| Crystal | Symmetry | measured | Functional | Remark | Magnetic moment [μB per atom] |
|---|---|---|---|---|---|
| SrRu₂Te₅ | C2/c | - | r²SCAN | - | 0.00 |
| ZnSnSe₂ | P2₁/m | - | r²SCAN+rVV10 | - | 0.00 |
| VI₃ (vanadium triiodide) | P4₂/m | VI3 (R-3): saturation moment per atom = 0.3 μB (magnetization) | r²SCAN+U+rVV10 | the magnetic order is undecided | 0.50 |
| IrSbTe₄ | P3̄m1 | - | r²SCAN+rVV10 | - | 0.00 |
| Cs₂TlNiCl₆ | P4/mmm | - | r²SCAN+rVV10 | - | 0.00 |
| PO (phosphorus monoxide) | Cmce | - | r²SCAN+rVV10 | - | 0.00 |
| Ca₂NF (calcium nitride fluoride) | R3̄m | - | r²SCAN | - | 0.00 |
| C₅N | R3̄c | - | r²SCAN+rVV10 | - | 0.00 |
| YNiRuIrPdZn | Pm | - | r²SCAN | the magnetic order is undecided | 0.00 |
| ZrWTe₄ | C2/m | - | r²SCAN+rVV10 | - | 0.00 |
| Si2Te | Cmcm | - | r²SCAN+rVV10 | - | 0.00 |
| MgBe₂N₂ | P3̄m1 | - | r²SCAN | - | 0.00 |
| LaFe₄Si₂ | R3̄m | - | r²SCAN | - | 1.30 |
| CO₂ (carbon dioxide) | P2₁2₁2₁ | - | optB86b-vdW | - | 0.00 |
| Fe₆NiRh₄Ga | Pmmm | - | r²SCAN | - | 1.87 |
| NaLa₂Os₃O₁₁ | Pn3̄ | - | r²SCAN | - | 0.00 |